According to vdW-DF-cx, defect chalcopyrite Ga2HgSe4 (I-4) has a theoretical smallest direct band-gap energy E_g,dir of 0.87 eV. Experimentally, it has a smallest direct gap of 1.95 eV (thiogallate, 300 K, optical).
According to optB88-vdW, GdAs (Fm-3m) has an average volume per atom of 25.5 Å^3/atom. Experiment gives it a volume of 25.08 Å³/atom (diffraction).